First-principles data

1. Ag2CuNTe4 (P-421m): OFR2 (remark: doubtful: it includes the strain energy of another functional's geometry) formation energy from the elements 0.27 eV per atom
2. KPdF6 (R-3m), -1.2% uniaxial strain along [1-100]: GGA-PBEsol DOS near E<sub>F</sub> (about ±0.2 eV) 1.146 states/eV per atom, strain energy E<sub>s</sub> 0.349 meV/atom, uniaxial stress σ (positive in tension) -0.391 GPa
3. BeZn<sub>6</sub>S<sub>7</sub> (R3m): HSE06 hybrid DFT onset energy of strong light absorption (abs. coeff. 10/μm) 4.827 eV, R at 589 nm 16.14 %, refractive index at a wavelength of 589 nm 2.343, k (589 nm) 0.000, refractive index at a wavelength of 193 nm 3.187, k (193 nm) 0.867
4. TaW<sub>7</sub> (P4/mmm), -1% biaxial strain parallel to (100): PET-MAD-S 1.6 (machine-learned potential) volume per atom 16.0 A^3/atom
5. Ga2S3 (Cm), -0.8% uniaxial strain along [001]: r2SCAN meta-GGA average electron effective mass 0.35 m_0
6. RePd<sub>6</sub>Au<sub>2</sub> (C2/m), -0.5% biaxial strain parallel to (010): r2SCAN meta-GGA R at 589 nm 69.04 %, refractive index at a wavelength of 589 nm 2.884, k (589 nm) 4.709, refractive index at a wavelength of 193 nm 1.097, k (193 nm) 1.715
7. Br (Cmce): r²SCAN+D3(BJ) density 4.248 g/cc, average nearest-neighbour interatomic distance 2.354 angstrom, lattice parameter a 6.859 angstrom, b-axis length 4.194 angstrom, c-axis length 8.686 angstrom, mean first-shell distance at the Br site 2.354 angstrom; vs measured: density 3.937 g/cm³ (solid, solid at melting point), a = 6.598, b = 4.493, c = 8.701 Å (80 K, diffraction, on the paper's own axes)
8. Pd<sub>5</sub>Cu<sub>3</sub> (I4mm): PET-MAD-S 1.6 (machine-learned potential) volume per atom 13.7 A^3/atom
9. CoPdNi<sub>4</sub> (C2/m), [100] axis strained uniaxially by -3%: HSE06 hybrid DFT (remark: doubtful: the cells may be in different spin or electronic states, so their differences needn't come from the stated change) DOS near E<sub>F</sub> (about ±0.2 eV) 0.310 states/eV per atom, near-E<sub>F</sub> spin polarization -32.80 %, highest spin magnetic moment among all atomic sites 2.107 μ_B
10. Ni<sub>2</sub>CuAl<sub>4</sub> (R-3m): GGA-PBEsol volume per atom 13.3 A^3/atom
11. SrMoS<sub>4</sub> (I4<sub>1</sub>/amd), +3% biaxial strain parallel to (001): GLLB-SC average electron effective mass 0.79 m_0
12. ZnBr<sub>3</sub> (C2), in the CdBr<sub>3</sub> lattice: vdW-DF2 (remark: doubtful: it relaxed to a cell whose proportions differ from the given one's by over 8%) hole eff. mass (directional harmonic avg.) 2.569 m_0
13. YB (Cmcm): GGA-PBEsol v<sub>t</sub> (polycrystal) 3.259 km/s, θ<sub>D</sub> from the mean sound velocity 411.3 K
14. SrTe<sub>3</sub> (P-42<sub>1</sub>m): AM05 (remark: without LO-TO splitting) ω<sub>max</sub>(Γ) 157 cm⁻¹
15. orthorhombic Cr<sub>2</sub>B, +2.4% biaxial strain parallel to (001): GGA-PBEsol volume per atom 9.4 A^3/atom; vs measured: unstrained Cr2B (I4/mcm): volume 9.67 Å³/atom (diffraction)
16. C<sub>6</sub>HI<sub>2</sub>N<sub>3</sub>O<sub>6</sub> (C2): rVV10 volume per atom 14.9 A^3/atom
17. Pt<sub>4</sub>AuZn<sub>3</sub> (I4/mmm): SevenNet-l3i5 (machine-learned potential) (remark: without LO-TO splitting) ω<sub>max</sub>(Γ) 217 cm⁻¹
18. NbAu (P4/mmm): DFT-LDA DOS near E<sub>F</sub> (about ±0.2 eV) 0.864 states/eV per atom, ⟨v<sub>F</sub>⟩ 5.246 10⁵ m/s
19. HfZr<sub>4</sub>N<sub>5</sub> (I4/mmm), -2.4% biaxial strain parallel to (001): r2SCAN meta-GGA lattice parameter a 3.152 angstrom, c-axis length 23.17 angstrom, density 8.850 g/cc, average nearest-neighbour interatomic distance 2.230 angstrom, shortest N nearest-neighbour distance 2.229 angstrom, first-shell N bond distance (max.) 2.347 angstrom
20. Fe3N (P6322): SCAN magnetic moment per atom 1.70 μB per atom; vs measured: saturation moment per atom 1.51 μB (average per Fe atom)
21. KGaGeO<sub>4</sub> (I-4), ordered, space group I-4, 33% unlike pairs: CAM-B3LYP (remark: doubtful: it includes the strain energy of another functional's geometry) relative energy taking the I-4 atomic ordering with 100% unlike-species pairs as zero 68.76 meV/atom
22. Ag3InSb2 (Cmcm): rSCAN (remark: doubtful: it includes the strain energy of another functional's geometry) formation energy from the elements 0.07 eV per atom
23. cubic perovskite BaNbO3 (Pm-3m), +2% biaxial strain in the (110) plane: HSE06 hybrid DFT theoretical energy band gap 0.00 eV
24. Cu3Si (Fm-3m), on the lattice of Fe3Si: r²SCAN+SOC DOS near E<sub>F</sub> (about ±0.2 eV) 0.204 states/eV per atom